Simulation summary

indium aluminum arsenide (InAl2As3) (#119), (1 0 0) facet, 6.2 Å film
functional: HSE06@PBE
calculated E_gap: 0.79 eV

orpiment (As2S3) (#14)
functional: HSE06@PBE
calculated E_gap: 2.74 eV
lab value: band gap = 2.5 eV (monoclinic)

TaWN2 (Pmn21), (100) surface, 4.6 Å film
functional: WC
calculated E_gap: 0.00 eV

α-Sr2VO4 (I4/mmm), (001) surface, 6.4 Å film
functional: DFT (PBEsol)
calculated E_gap: 0.00 eV
lab value: Sr2VO4 (I4/mmm): band gap = 0.2 eV (film, optical conductivity)

CuSn3O4 (P4mm)
functional: rev-vdW-DF2
calculated E_gap: 0.00 eV

W2Se3S (Cm), sheet, 2 layers
functional: HSE06@PBE
calculated E_gap: 1.75 eV

ordered Mg0.8Zn0.2O (#71)
functional: DFT (PBEsol)
calculated E_gap: 3.21 eV

HfSiC2 (P3m1)
functional: r2SCAN meta-GGA
calculated E_gap: 1.53 eV

ordered Mg0.75Zn0.25S (#65)
functional: HSE06@PBE
calculated E_gap: 2.28 eV

PtS (P42/mmc), (101) surface, 12.1 Å film
functional: HSE06 hybrid DFT
calculated E_gap: 1.40 eV
lab value: bulk PtS (P42/mmc): band gap = 1.4 eV (powder, diffuse reflectance)

Y2TeO6 (#148), (10-11) facet, 19.5 Å film
functional: HSE06@PBE
calculated E_gap: 4.73 eV

AlBNSb (P3m1)
functional: vdW-DF-cx
calculated E_gap: 0.00 eV

beta-GaN, (1 1 0) facet, 4.8 Å film
functional: r2SCAN meta-GGA
calculated E_gap: 1.49 eV
lab value: bulk GaN (zincblende, F-43m): band gap = 3.23 eV (298 K)

ZrGa2 (Cmmm), (010) surface, 6.5 Å film
functional: DFT-LDA
calculated E_gap: 0.00 eV

ordered Mg0.5Zn0.5O (#156), (11-20) facet, 8.2 Å film
functional: DFT (PBE)
calculated E_gap: 2.27 eV
lab value: Mg0.5Zn0.5O (alloy): band gap = 4.5 eV (film, metastable solid solution)

scandium indium copper oxide (Sc2InCu3O6) (#12)
functional: HSE06 hybrid DFT
calculated E_gap: 3.18 eV

potassium tin oxide (K2Sn2O3) (#166)
functional: HSE06@PBE
calculated E_gap: 1.49 eV

ordered Hg0.25Zn0.75S (#156), (11-20) facet, 3.9 Å film
functional: DFT (PBEsol)
calculated E_gap: 2.53 eV

BaGaAu4 (P6/mmm)
functional: r2SCAN meta-GGA
calculated E_gap: 0.00 eV

Mo3S4SeTe (#8)
functional: HSEsol
calculated E_gap: 1.30 eV

zinc-blende Si0.5Ge0.5, (1 1 0) facet, 9.8 Å film, hydrogen-capped
functional: HSE06@PBE
calculated E_gap: 1.67 eV
lab value: Si0.5Ge0.5 (alloy, amorphous): optical gap = 1.45 eV (film, hydrogenated a-Si,Ge:H, about 50 at.% Ge, glow discharge, Tauc plot)

Cd3SeTe2 (Cm)
functional: r2SCAN meta-GGA
calculated E_gap: 0.82 eV

B2 KBr
functional: GW (G0W0@PBE)
calculated E_gap: 6.52 eV
lab value: KBr (rock salt, Fm-3m): band gap = 7.4 eV (mostly low-temperature values)

indium aluminum sulfide (InAlS3) (#161)
functional: HSE06 hybrid DFT
calculated E_gap: 2.40 eV

B-Ta2O5 (#15), (0 0 1) facet, 5.4 Å film
functional: DFT (PBEsol)
calculated E_gap: 2.66 eV
lab value: bulk Ta2O5 (phase not stated): band gap = 3.9 eV

ordered Ta0.5Nb0.5C (#123), (1 1 0) facet, 6.7 Å film
functional: DFT (PBE)
calculated E_gap: 0.00 eV

Zn2CdSSe2 (#8), (0 1 0) facet, 8.1 Å film
functional: DFT-LDA
calculated E_gap: 1.64 eV

magnesium zirconium oxide (MgZrO3) (#161)
functional: HSE06@PBE
calculated E_gap: 6.76 eV

tin fluoride (SnF4) (#139), atomically thin sheet, 1 layer
functional: HSE06@PBE
calculated E_gap: 6.61 eV

Y2AlSnSi2 (P-1)
functional: AM05
calculated E_gap: 0.00 eV

InB2N3 (#167), atomically thin sheet, 2 layers
functional: rev-vdW-DF2
calculated E_gap: 2.46 eV

ZrSn2S3Se3 (Cm)
functional: PBE0@PBE
calculated E_gap: 1.81 eV